{"formula": "In2AlP3", "sg": "I-4m2", "xc": "GFN1-xTB (tight binding)", "bulk modulus [GPa]": 70}
{"formula": "Sr2HfPbO6", "sg": "Fm-3m", "xc": "PBE", "bulk modulus [GPa]": 134}
{"formula": "NaBr", "sg": "P63/mmc", "case": "initialized in the wurtzite phase", "experimental value": "NaBr (Fm-3m): bulk modulus = 20.6 GPa", "xc": "PBE", "bulk modulus [GPa]": 15}
{"formula": "YIn2AlN4", "sg": "P2/m", "xc": "PET-OMAD-S (machine-learned potential)", "bulk modulus [GPa]": 161}